DFT results

Q: What does DFT-LDA give for C54 titanium digermanide?
A: The volume is 15.3 Å³/atom.
In the lab, it shows a volume of 15.97 Å³/atom (diffraction).

Task: estimate the GGA-PBEsol result for Ga$_2$Gd (space group P6/mmm) (uniaxial strain ε = +1% along [1$\bar{1}$00]).
Answer: volume 20.7 Å³/atom
Experiment gives unstrained Ga2Gd (P6/mmm) a volume of 21.30 Å³/atom (diffraction).

Task: estimate the GGA-PBEsol result for Ag$_2$Cs$_2$NiPdSe$_4$ (space group Pmm2).
Answer: volume 27.1 Å³/atom

Q: What does MS-PBEl give for Ba2IrS6 (space group Fm-3m)?
A: The volume is 23.1 Å³/atom.

Q: What does SevenNet-l3i5+D3(BJ) (machine-learned potential) give for C$_{20}$H$_{14}$N$_2$O$_8$ (space group P$\bar{1}$) (under an applied pressure of 8 GPa)?
A: The volume is 7.3 Å³/atom.
Experimentally, C20H14N2O8 (P-1) at ambient pressure has a volume of 9.84 Å³/atom (296 K, diffraction).

Task: estimate the HSE06+D3(BJ) result for Nb$_5$O$_2$ (space group I4/mmm).
Answer: volume 13.3 Å³/atom

Task: estimate the PET-OMat-S (machine-learned potential) result for CrMn2Pd (space group Fm-3m).
Answer: volume 14.3 Å³/atom

Q: What does r²SCAN give for Hf2IrPdSi2 (space group P21/c)?
A: The volume is 15.8 Å³/atom.

Q: What does rSCAN give for MoN$_3$Y (space group Ama2)?
A: The volume is 14.6 Å³/atom.

Task: estimate the PET-OMAD-S (machine-learned potential) result for BaCl$_3$Rb (space group P4/mbm).
Answer: volume 37.7 Å³/atom

Task: estimate the SevenNet-0 (machine-learned potential) result for titanium disilicide (space group Cmmm).
Answer: volume 14.4 Å³/atom
In the lab, TiSi2 (Fddd) shows a volume of 14.14 Å³/atom (diffraction).

Task: estimate the r²SCAN result for C$_4$HfSiTa$_2$ (space group P3m1).
Answer: volume 13.5 Å³/atom

Task: estimate the GGA-PBEsol result for In$_2$ScSiTe$_2$ (space group C2/c) (under an applied pressure of 1 GPa).
Answer: volume 25.3 Å³/atom

Task: estimate the r²SCAN+rVV10 result for ZrHfSe2Te2 (space group P2/m).
Answer: volume 28.4 Å³/atom

Q: What does MACE-MPA-0+D3(BJ) (machine-learned potential) give for indium monoxide (space group P4$_1$2$_1$2)?
A: The volume is 22.6 Å³/atom.

Q: What does MACE-MPA-0 (machine-learned potential) give for BiHg$_2$InSr (space group C2/m) (+2% equibiaxial strain in (010))?
A: The volume is 31.0 Å³/atom.

Q: What does BEEF-vdW give for Ta2W3Ga (space group Cmmm)?
A: The volume is 16.6 Å³/atom.

Task: estimate the GGA-PBEsol result for RbCoSe2 (space group C2/c).
Answer: volume 26.2 Å³/atom

Q: What does PBEsol+D3 give for RbIBr2 (space group R-3m)?
A: The volume is 49.2 Å³/atom.

Task: estimate the r²SCAN result for CoMo$_2$Ru$_4$W (space group C2/m) (under an applied pressure of 2.5 GPa).
Answer: volume 13.9 Å³/atom

Task: estimate the PET-OMat-S (machine-learned potential) result for FeRh2S4 (space group P-1) (+1% uniaxial strain along [001]).
Answer: volume 16.3 Å³/atom

Task: estimate the TM result for AlAsIn$_4$Sb$_4$ (space group R3m) (-0.5% equibiaxial strain in (0001)).
Answer: volume 31.8 Å³/atom

Q: What does GGA-PBEsol give for Au$_4$GeSb$_3$ (space group Pm$\bar{3}$m)?
A: The volume is 21.8 Å³/atom.

Task: estimate the PBEsol+D3(BJ) result for CuSi (space group Immm).
Answer: volume 13.3 Å³/atom

Task: estimate the HSE06+D3(BJ) result for CAl4Br6O (space group R3m).
Answer: volume 28.4 Å³/atom

Task: estimate the PET-OMat-S (machine-learned potential) result for MgIrSn2 (space group Cmcm) (+3% uniaxial strain along [001]).
Answer: volume 21.1 Å³/atom

Task: estimate the optPBE-vdW result for HfTiPt9In (space group I4/mmm) (at 2 GPa).
Answer: volume 16.2 Å³/atom

Task: estimate the BEEF-vdW result for 1T'-TaTe2 (space group C2/m).
Answer: volume 28.0 Å³/atom
In experiments on TaTe2 (C2/m), the volume is 26.32 Å³/atom (diffraction).

Task: estimate the HSEsol result for Fe$_3$Rh (space group Pmmn) (remark: doubtful: it relaxed to a cell whose proportions differ from the given one's by over 8%).
Answer: volume 12.8 Å³/atom

Task: estimate the HSE result for MnMoNi$_2$Ti$_4$ (space group P4/mmm).
Answer: volume 13.9 Å³/atom

Q: What does r²SCAN give for Au$_4$Cd$_3$Zr$_2$ (space group P$\bar{3}$m1)?
A: The volume is 19.4 Å³/atom.

Task: estimate the GGA-PBEsol result for BaCu2O2 (space group I41/amd) (-1% uniaxial strain along [100]).
Answer: volume 16.0 Å³/atom
When unstrained BaCu2O2 (I41/amd) is measured, the volume is 16.48 Å³/atom (diffraction).